When NbMoSSe$_3$ (space group P3m1) is calculated with GFN1-xTB (tight binding) (remark: doubtful: it relaxed to a cell whose proportions differ from the given one's by over 8%; without LO-TO splitting), the highest-frequency Γ mode without LO–TO splitting is 350 cm^-1. When CrGe$_2$ (space group I4/mmm) (cell parameters taken from CrSi$_2$) is calculated with GGA-PBEsol (remark: without LO-TO splitting), the highest-frequency Γ mode without LO–TO splitting is 357 cm^-1. When TiRu$_3$ (space group P6$_3$/mmc) (cell parameters taken from MoRu$_3$) is calculated with r²SCAN (remark: without LO-TO splitting), the highest-frequency Γ mode without LO–TO splitting is 245 cm^-1. When Zr$_2$Pd$_2$LiAg (space group Amm2) is calculated with MACE-MPA-0 (machine-learned potential) (remark: without LO-TO splitting), the highest-frequency Γ mode without LO–TO splitting is 421 cm^-1. We ran HSE06 on Ni$_2$GaSb (space group P-6m2) (remark: without LO-TO splitting) and found that its highest-frequency Γ mode without LO–TO splitting is 295 cm^-1. When TiTaZn$_4$ (space group P4/mmm) is calculated with MACE-MPA-0 (machine-learned potential) (remark: without LO-TO splitting), the highest-frequency Γ mode without LO–TO splitting is 198 cm^-1. When Zr3Mo (space group Immm) is calculated with LDA (remark: without LO-TO splitting), the highest-frequency Γ mode without LO–TO splitting is 202 cm^-1. When Co$_3$Si (space group Pm-3m) is calculated with AM05 (remark: without LO-TO splitting), the highest-frequency Γ mode without LO–TO splitting is 358 cm^-1. In experiments on unstrained SiC (3-layer polytype, F-43m), the highest zone-centre phonon is 795 cm⁻¹ (Raman). We ran GGA-PBEsol on SiC (space group P4$_2$/mnm) (under uniaxial strain of -3% in the [100] direction) (remark: without LO-TO splitting) and found that its highest-frequency Γ mode without LO–TO splitting is 916 cm^-1. We ran GGA-PBEsol on Cd2Mg2SeS3 (space group C2) (remark: without LO-TO splitting) and found that its highest-frequency Γ mode without LO–TO splitting is 345 cm^-1. We ran rVV10 on VTi2Se6 (space group R-3) (remark: without LO-TO splitting) and found that its highest-frequency Γ mode without LO–TO splitting is 285 cm^-1. When Zn4S3Se (space group Pmm2) is calculated with r²SCAN (remark: without LO-TO splitting), the highest-frequency Γ mode without LO–TO splitting is 329 cm^-1. When Ta2V3Cr (space group R-3m) is calculated with HSE06 (remark: without LO-TO splitting), the highest-frequency Γ mode without LO–TO splitting is 391 cm^-1. When YPdZn$_4$ (space group R3m) is calculated with MACE-MPA-0 (machine-learned potential) (remark: without LO-TO splitting), the highest-frequency Γ mode without LO–TO splitting is 251 cm^-1. Experiment gives unstrained Bi2Se3 (R-3m) a highest zone-centre phonon of 173 cm⁻¹ (Raman). We ran rVV10 on rhombohedral Bi$_2$Se$_3$ (space group R-3m) (uniaxial strain ∥ [11-20]: +2.4%, transverse dimensions constant) (remark: without LO-TO splitting) and found that its highest-frequency Γ mode without LO–TO splitting is 164 cm^-1. When InSn (space group P4/mmm) (under uniaxial strain of +1% in the [100] direction) is calculated with optPBE-vdW (remark: doubtful: the k-mesh, or the interpolation on it, may be too coarse; without LO-TO splitting), the highest-frequency Γ mode without LO–TO splitting is 82 cm^-1. We ran HSE06 on MoSiGe (space group P3$_2$12) (remark: without LO-TO splitting) and found that its highest-frequency Γ mode without LO–TO splitting is 369 cm^-1. We ran GGA-PBEsol on Zn2SnSiAs4 (space group I-42m) (+0.8% biaxial strain in the (001) plane) (remark: without LO-TO splitting) and found that its highest-frequency Γ mode without LO–TO splitting is 395 cm^-1. We ran GGA-PBEsol on ZnCdSn$_2$P$_3$As (space group P1) (-1% biaxial strain parallel to (001)) (remark: without LO-TO splitting) and found that its highest-frequency Γ mode without LO–TO splitting is 339 cm^-1. Measurements on Cs2AgInCl6 (Fm-3m) find a highest zone-centre phonon of 298 cm⁻¹ (powder, Raman spectroscopy). We ran r²SCAN on elpasolite cesium silver indium chloride (remark: without LO-TO splitting) and found that its highest-frequency Γ mode without LO–TO splitting is 282 cm^-1. We ran PET-OMAD-S (machine-learned potential) on SnSi$_5$C$_6$ (space group Pmm2) (remark: without LO-TO splitting) and found that its highest-frequency Γ mode without LO–TO splitting is 872 cm^-1. When Bi2STeSe (space group P2/m, no. 10) is calculated with r2SCAN+rVV10 (remark: without LO-TO splitting), the highest-frequency Γ mode without LO–TO splitting is 214 cm^-1. When RbCl2F (space group P4/mmm) (+1% uniaxial strain along [100], other dimensions held) is calculated with B3LYP (remark: without LO-TO splitting), the highest-frequency Γ mode without LO–TO splitting is 464 cm^-1. We ran GGA-PBEsol on zinc-blende BeS (space group F-43m) (+1% biaxial strain in the (110) plane) (remark: without LO-TO splitting) and found that its highest-frequency Γ mode without LO–TO splitting is 572 cm^-1. We ran LDA on NiAl2 (space group Fm-3m) (remark: without LO-TO splitting) and found that its highest-frequency Γ mode without LO–TO splitting is 325 cm^-1. When BaSr$_3$Co$_2$Pd$_2$N$_2$ (space group Fmmm) (+0.5% biaxial strain parallel to (010)) is calculated with GGA-PBEsol (remark: without LO-TO splitting), the highest-frequency Γ mode without LO–TO splitting is 842 cm^-1. When BaSrF$_2$ (space group R-3m) is calculated with LDA (remark: without LO-TO splitting), the highest-frequency Γ mode without LO–TO splitting is 306 cm^-1. When TaMoCo$_6$ (space group P4/mmm) is calculated with EAM (force field) (remark: without LO-TO splitting), the highest-frequency Γ mode without LO–TO splitting is 290 cm^-1. We ran GGA-PBEsol on SrAl$_4$S$_7$ (space group C2/c) (under uniaxial strain of +1% in the [010] direction) (remark: without LO-TO splitting) and found that its highest-frequency Γ mode without LO–TO splitting is 517 cm^-1. When MgSiPSb (space group I2$_1$2$_1$2$_1$) (cell parameters taken from MgSiPAs) is calculated with BEEF-vdW (remark: without LO-TO splitting), the highest-frequency Γ mode without LO–TO splitting is 490 cm^-1. We ran r²SCAN on MgZrO$_3$ (space group R32) (remark: without LO-TO splitting) and found that its highest-frequency Γ mode without LO–TO splitting is 743 cm^-1. When Ta$_5$Cr (space group C2/m) (under uniaxial strain of +2% in the [001] direction) is calculated with GGA-PBEsol (remark: without LO-TO splitting), the highest-frequency Γ mode without LO–TO splitting is 223 cm^-1.